DFT results

Sc9Al3SO2 (P-3m1), on the lattice of Y9Al3SO2 | hybrid DFT (HSE06) | density of states within about 0.4 eV of the Fermi level 0.714 states/eV per atom
Pd5Au (P4/mmm) | DFT (r2SCAN) | density of states within about 0.2 eV of the Fermi level 1.629 states/eV per atom | shear modulus (Hill average) 39.83 GPa | Young's modulus (Hill average) 111.3 GPa | elastic constant C11 249.2 GPa | elastic constant C12 122.9 GPa | elastic constant C13 168.4 GPa
Na2Li4UO6 (P-3m1) | DFT (r2SCAN) | formation energy -2.28 eV/atom
Li2HgSiS2Se2 (Fmm2) | DFT (r2SCAN) | formation energy -0.92 eV/atom
Al2B3N3P2 (R3m) | vdW-DF-C09 | density of states within about 0.2 eV of the Fermi level 0.129 states/eV per atom
SrCaPd2Al4Si2 (C2), -2.4% biaxial strain in the (100) plane | PET-OMat-S (machine-learned potential) | volume 18.8 Å³/atom
W2VO6 (P42/mnm) | DFT-PBEsol (remark: doubtful) | lowest optical phonon at the zone centre (negative if imaginary) 129.2 cm⁻¹
Zr3Co2Sn3 (P-62m) | PET-OMat-S (machine-learned potential) | shear modulus (Hill average) 44.53 GPa | Young's modulus (Hill average) 117.6 GPa | elastic constant C11 159.5 GPa | elastic constant C12 80.00 GPa | elastic constant C13 91.89 GPa | elastic constant C33 137.8 GPa
Fr3KBr4 (Cmmm), +3% uniaxial strain along [010], other dimensions held | rSCAN (remark: doubtful) | hole mass (harmonic mean over directions) 1.480 m_e
Au5Pt (P-62m) | r2SCAN-L | density of states within about 0.2 eV of the Fermi level 0.328 states/eV per atom
SnSb2O6 (P-31m) | MACE-MPA-0 (machine-learned potential) | shear modulus (Hill average) 36.20 GPa | Young's modulus (Hill average) 96.21 GPa | elastic constant C11 202.7 GPa | elastic constant C12 102.0 GPa | elastic constant C13 54.95 GPa | elastic constant C33 97.35 GPa
Ga2InP3 (P3m1) | DFT (LDA) | calculated band gap 0.79 eV
MgBeCd2Te4 (P3m1) | DFT-PBEsol | electron effective mass 0.12 m_e
CsTiSe2 (C2/c) | DFT (r2SCAN) | formation energy -1.49 eV/atom
Mg2CdZnO4 (P3m1) | DFT-PBEsol (remark: doubtful) | static dielectric constant 8.5
C6F6 (P21/c) | PET-MAD-S 1.6+D3(BJ) (machine-learned potential) (remark: doubtful: it relaxed to a cell whose proportions differ from the given one's by over 8%) | volume 12.1 Å³/atom [measured: C6F6 (I41/a): volume 12.62 Å³/atom (125 K, diffraction)]
β-CuCNS (P63mc) | hybrid DFT (HSE06) | calculated smallest direct gap 3.555 eV [measured: CuCNS (rhombohedral beta-CuCNS, R3m): smallest direct gap 3.84 eV (film, UV-vis absorption)]
Ni3GeS2 (P63/mmc) | BEEF-vdW | density of states within about 0.4 eV of the Fermi level 0.888 states/eV per atom
Zr8W (I4/mmm) | DFT (r2SCAN) | density 7.592 g/cm³ | mean distance to the nearest neighbour 2.969 Å | lattice constant a 10.84 Å | lattice constant c 3.404 Å | mean distance from the W site to its 8 nearest neighbours 2.887 Å
HfV2WO10 (P4) | mBJ | reflectance at 589 nm 17.18 % | refractive index at 589 nm 2.415 | extinction coefficient at 589 nm 0.034 | refractive index at 193 nm 1.748 | extinction coefficient at 193 nm 1.089
Y4Pt3Ga (Pmm2), -1% biaxial strain in the (001) plane | PET-OMAD-S (machine-learned potential) | volume 21.6 Å³/atom
Mg2Cr2O7 (C2/m), spins parallel | DFT (LDA) | largest spin moment on one atom 0.899 μB
HfPtVS6 (P-31c) | HSE06+D3(BJ) | calculated band gap 0.00 eV
Ag2CuAl4 (R3m), -1% biaxial strain in the (0001) plane | hybrid DFT (HSE06) | volume 15.7 Å³/atom